DFT results

Within HSE06+D3(BJ), LiO₂Br in P4₂/ncm, No. 138 (using the LiO₂Cl cell parameters) is found to have a calculated Eg (direct) of 2.752 eV. CaPdSn₂ in Pnma, No. 62 was studied in r2SCAN (remark: doubtful), where its electronic density of states near the Fermi level (within about 0.4 eV) equals 0.363 states/eV per atom. Within GW (G₀W₀@HSE06), C₁₀H₆O₆ in C2/c, No. 15 is found to have a calculated band gap of 5.12 eV. W₂CoPd₄Cu in P4/mmm, No. 123 was studied in TM, where its electronic density of states near the Fermi level (within about 0.2 eV) equals 1.163 states/eV per atom, its spin polarization around the Fermi energy equals 33.98 % and its maximum spin magnetic moment on a single atom equals 1.408 μB. Ba₄Pd₂Au in R-3m, No. 166 was studied in PET-OMAD-S (machine-learned potential), where its V/N equals 32.5 Å^3/atom. Within HSE06, Cs2TlAlCl6 in Fm-3m (-0.75% biaxial strain in the (111) plane) is found to have a cell parameter a of 10.83 Å, a crystallographic density Dx of 3.712 g/cm3, a mean nearest-neighbour (NN) spacing of 2.706 Å, a distance from chlorine to the closest atom in its first coordination shell of 2.334 Å, a distance from Cl to its farthest first-shell neighbor of 2.334 Å and a lattice strain perpendicular to the (111) planes of 1.093 %. Within rSCAN, Ti₂Ta₂W₂C₃ in C2/m, No. 12 (remark: doubtful: it includes the strain energy of another functional's geometry) is found to have a formation energy of -0.60 eV/atom. Within PBEsol, YNbO4 in P-4m2 is found to have a V/N of 11.3 Å^3/atom. As measured, YNbO4 (C2/c) has a volume of 12.22 Å³/atom (diffraction). Ta₄Re in I4/m, No. 87 was studied in PBEsol, where its electronic density of states near the Fermi level (within about 0.2 eV) equals 0.794 states/eV per atom. Within MS1, TaNb in I4₁/amd, No. 141 is found to have an electronic density of states near the Fermi level (within about 0.4 eV) of 1.358 states/eV per atom. Within r²SCAN+D3(BJ), C₇H₁₁NO₄ in P2₁, No. 4 (under 1 GPa) (remark: without LO-TO splitting) is found to have a highest optical phonon frequency at Γ of 3636 1/cm. AgCu₅ in R32, No. 155 was studied in PET-OMat-S (machine-learned potential), where its incompressibility equals 130 GPa. AgCuF₃ in Pm-3m, No. 221 was studied in PBEsol, where its calculated band gap equals 0.00 eV. Ir₂Co₂PtAl₅ in C2/m, No. 12 was studied in PET-OMat-S (machine-learned potential), where its incompressibility equals 192 GPa. V₇Pt in I4/mmm, No. 139 was studied in optB88-vdW, where its electronic density of states near the Fermi level (within about 0.2 eV) equals 0.755 states/eV per atom. Within HSE06, monoclinic Pt₃Si (biaxially strained by -1.5% in the (001) plane) is found to have an electronic density of states near the Fermi level (within about 0.2 eV) of 0.140 states/eV per atom. Within HSE06+D3, C₁₈H₁₀Cl₂Bi₂ in P2₁/c, No. 14 (remark: doubtful) is found to have a direction-averaged hole mass mh (harmonic mean) of 2.506 m_0. orthorhombic IrSi (uniaxially strained by +4.5% along [010]) was studied in LAK, where its electronic density of states near the Fermi level (within about 0.2 eV) equals 0.488 states/eV per atom. Within GLLB-SC, GaAl7P2As6 in Pm (-1% biaxial strain in the (100) plane) is found to have a CBM effective mass of 0.33 m_0. LaMnSiN in P4/nmm, No. 129 (uniaxially strained by -1.2% along [001]) was studied in r2SCAN (remark: doubtful), where its orbital moment of the most magnetic element equals 0.015 μB, its E(ε) − E(0) equals 1.561 meV per atom and its σ (uniaxial, tension positive) equals -2.466 GPa. Pb₂Mg₆Se₄Te₃S in Fmm2, No. 42 was studied in r2SCAN, where its formation energy equals -1.05 eV/atom. Within HSE06, V₆SnPb in Pm-3, No. 200 (using the V₆AlSn cell parameters) (remark: doubtful: the cells may be in different spin or electronic states, so their differences needn't come from the stated change) is found to have an electronic density of states near the Fermi level (within about 0.2 eV) of 0.753 states/eV per atom, a G_VRH of 37.69 GPa, a Hill-averaged Young's modulus of 107.3 GPa, a c11 of 430.9 GPa, a c12 of 137.6 GPa and a c44 of 7.55 GPa. ScZrP₂ in R-3m, No. 166 (uniaxially strained by -1.2% along [0001]) was studied in r2SCAN, where its electronic density of states near the Fermi level (within about 0.2 eV) equals 0.367 states/eV per atom, its ⟨vF⟩ equals 6.460 10⁵ m/s, its E(ε) − E(0) equals 1.248 meV per atom and its σ (uniaxial, tension positive) equals -1.734 GPa. Si in C2/m, No. 12 was studied in GFN1-xTB (tight binding) (remark: doubtful), where its CBM effective mass equals 0.40 m_0. Measurements on Si (Fd-3m) find an electron mass of 0.26 mₑ (a conductivity mass). Within r²SCAN+D3(BJ), thiourea (CH₄N₂S) phase VI (under 2 GPa) is found to have a CBM effective mass of 1.67 m_0. HfScIr₂ in Fm-3m, No. 225 was studied in r2SCAN, where its V/N equals 17.1 Å^3/atom. VMnIrCo in Pmmm, No. 47 was studied in LDA, where its minimum optical phonon frequency ω_min at the Γ point (imaginary modes negative) equals 149.4 1/cm. VMo₃S₇Se in P3m1, No. 156 (using the TaMo₃S₇Se cell parameters) was studied in r²SCAN+D3(BJ), where its mean nearest-neighbour (NN) spacing equals 2.410 Å and its mean distance between the vanadium site and the 6 closest atoms equals 2.369 Å. Mn2RuAuSb2 in P-4m2 (+3% uniaxial strain along [110]) was studied in rMS-RPBEl, where its net spin moment equals 1.29 μB per atom. Cd3Zn3S2Se4 in P3m1 was studied in r2SCAN, where its incompressibility equals 61 GPa. Within MACE-MPA-0 (machine-learned potential), Co₃AgNi₄ in P4/mmm, No. 123 is found to have an incompressibility of 185 GPa. Within optB88-vdW, AuPbSeF in P4/nmm, No. 129 is found to have a calculated band gap of 0.58 eV.